First-principles data

Sb₈S₆TeSe₅ (space group Pm, monoclinic) by r2SCAN+D3(BJ) => electron effective mass 0.28 mₑ
epsilon-indium(III) sulfide, (0001)-oriented surface, 11.9 Å film by DFT-HSE06 => conduction band minimum below the vacuum level 5.66 eV
silver (space group R-3m, rhombohedral), (0001)-oriented surface, 14.2 Å film by PW91 => surface energy per unit area 0.90 J/m^2 [experiment: Ag (Fm-3m): mean surface energy 1.14 J/m² (crystal-vapor)]
La-Au-Al compound LaAuAl₃ (space group I4mm, tetragonal), (100)-oriented surface, 4.4 Å film by DFT-PBE => avg. NN distance r_NN 2.735 Å, vertical distance between the film's topmost and bottommost nuclei 2.326 Å, smallest interatomic separation 2.603 Å
Cd6S3SeTe2 (space group P3m1), In substituting for Cd (site 3 of 6), 1 in 18 by DFT-PBEsol => unit-cell edge length a 4.331 Å, lattice parameter c 21.10 Å, average distance from the dopant site to its 4 nearest neighbors 2.657 Å, relative change in mean atomic volume 0.837 %
cobalt aluminide (space group R-3m, rhombohedral), (10-10)-oriented surface, 4.6 Å film by DFT-PBEsol => calculated band-gap energy 0.00 eV [experiment: bulk CoAl (Pm-3m): band gap 0 eV (metallic, no gap)]
chalcopyrite AGSe by DFT (LDA) (remark: doubtful: the gap is so narrow that the bands may be crossed or inverted) => calculated direct gap E_g,dir 0.113 eV [experiment: band gap 1.8 eV]
zinc-blende GaP (space group F-43m), (110) surface, 7.8 Å film by DFT-PBEsol => ionization energy 5.39 eV [experiment: ionisation energy 6.01 eV ((110) face)]
indium scandium selenide (InScSe₃) (space group P6₃/mmc, hexagonal) by PET-OMat-S (machine-learned potential) => V/N 27.4 Å³ per atom
AlIn₅P₄As₂ (space group Cm, monoclinic), nitrogen-on-phosphorus substitution (site 2 of 3), 1 in 12 by DFT-PBEsol => substitution energy 0.87 eV
C15 CaAl2 (space group Fd-3m), neutral Al vacancy, 24-atom cell by revTPSS => near-Fermi-level density of states (DOS, window half-width ≈ 0.4 eV) 0.494 states/eV per atom
In4Se3S (space group P3m1), Zn substituting for In (site 3 of 4), 1 in 16 by PBE+D3(BJ) => unit-cell edge length a 3.996 Å, lattice parameter c 16.16 Å, average distance from the dopant site to its 4 nearest neighbors 2.460 Å, relative change in mean atomic volume -2.041 %
boron nitride (space group P-6m2, hexagonal), two-dimensional (2D) nanosheet, 5 layers by rev-vdW-DF2 (remark: doubtful: two programs disagree under rev-vdW-DF2) => electron effective mass 0.54 mₑ
yttrium iridium silicide (YIr₂Si₂) (space group I4/mmm, tetragonal), (100)-oriented surface, 12.0 Å film by PET-OMat-S (machine-learned potential) => surface energy per unit area 1.98 J/m^2
ordered AlP₀.₅As₀.₅ (space group R3m, rhombohedral) by DFT (LDA) (remark: doubtful: it includes the strain energy of another functional's geometry) => heat of formation -0.53 eV per atom
Cd2SnO4 (space group Pbam), (010) surface, 5.1 Å film by DFT-PBE => surface energy per unit area 0.76 J/m^2
antimony sulfide (space group C2/m, monoclinic) by PBE+D3(BJ) => mean interlayer spacing ⟨d⟩ 8.964 Å
ordered CoSi₀.₂₅Ge₀.₇₅ (space group R3, rhombohedral), iron-on-cobalt substitution (next to 6 Co, 6 Ge and 1 Si), under -1% of biaxial strain in the (0001) plane ({111} on the underlying cubic axes), 12.5% Fe by DFT-PBEsol => calculated HOMO-LUMO gap 0.000 eV
titanium tin selenide (TiSnSe₄) (space group P3m1, trigonal), neutral titanium interstitial, 24-atom cell by DFT-PBEsol (remark: doubtful: the moment doesn't fit the electron count, so bands are partly filled on this k-mesh) => total spin magnetic moment of the cell 1.314 Bohr magnetons, highest spin magnetic moment among all atomic sites 0.313 Bohr magnetons
GaAlIn₃N₂As₃ (space group Cm, monoclinic), (010)-oriented surface, 7.8 Å film by PBE+D3 (remark: doubtful: it includes the strain energy of another functional's geometry) => surface energy per unit area 0.61 J/m^2
α-rhodium(III) oxide by DFT-PBEsol => unit-cell edge length a 5.118 Å, lattice parameter c 13.84 Å [experiment: a = 5.127 Å (I, corundum, 298 K)]
mercury indium aluminum oxide (HgInAlO₄) (space group R3m, rhombohedral) by DFT-PBE => unit-cell edge length a 3.343 Å, lattice parameter c 27.93 Å, theoretical density 7.490 g/cm3, avg. NN distance r_NN 2.019 Å, smallest interatomic separation 1.851 Å
scandium aluminate (space group R3c, rhombohedral) by DFT-PBE => unit-cell edge length a 5.110 Å, lattice parameter c 13.36 Å, theoretical density 3.957 g/cm3, avg. NN distance r_NN 1.929 Å, smallest interatomic separation 1.893 Å [experiment: ScAlO3 (perovskite, Pnma): density 4.28 g/cm³]
vanadium(III) chloride (space group R-3, rhombohedral), two-dimensional (2D) nanosheet, 1 layer by r2SCAN+rVV10 => conduction band minimum below the vacuum level 5.99 eV
Sn2GeSTe2 (space group P3m1), (11-20) surface, 8.4 Å film by DFT-HSE06 => calculated band-gap energy 1.00 eV
AlBN₂, slab model of the (11-20) surface, about 8 Å thick ({110} on the underlying cubic axes), with Sc for the outermost Al by DFT-PBEsol => avg. NN distance r_NN 1.611 Å, geometric thickness (center to center of the outermost atoms) 7.885 Å, distance from a substituent to the closest unsubstituted atom of the slab 1.987 Å
alpha-SnS (space group Pnma), (110) surface, 3.8 Å film by PBE0@PBE => calculated direct gap E_g,dir 2.341 eV [experiment: bulk SnS (orthorhombic, Pnma): smallest direct gap 1.3 eV]
lanthanum aluminum gallium oxide (La₂AlGaO₆) (space group C2/m, monoclinic) by DFT-PBEsol => Voigt–Reuss–Hill shear modulus 84.69 GPa, E_VRH 220.8 GPa, highest Γ-point phonon frequency of the simulation cell 727.4 cm-1, alloy formation enthalpy from the Imma parent compounds LaGaO₃ and LaAlO₃ 3.898 meV per atom, VRH Poisson's ratio 0.303, polycrystalline longitudinal elastic wave velocity v_l 6.571 km/s
Na3As-type Rb3As (space group P63/mmc) by DFT (LDA) (remark: doubtful) => near-Fermi-level density of states (DOS, window half-width ≈ 0.2 eV) 0.111 states/eV per atom
Ti-Ta-Nb-Ru compound Ti₂TaNbRu₄ (space group R-3m, rhombohedral), zirconium-on-niobium substitution, 1 in 4 by vdW-DF-cx => near-Fermi-level density of states (DOS, window half-width ≈ 0.4 eV) 1.071 states/eV per atom
HfZrSnS6, sheet by HSEsol => calculated band-gap energy 1.82 eV
Zn₂BeSSe₂ (space group P3m1, trigonal), (11-20)-oriented surface, 9.5 Å film by r2SCAN+D4 => calculated band-gap energy 2.81 eV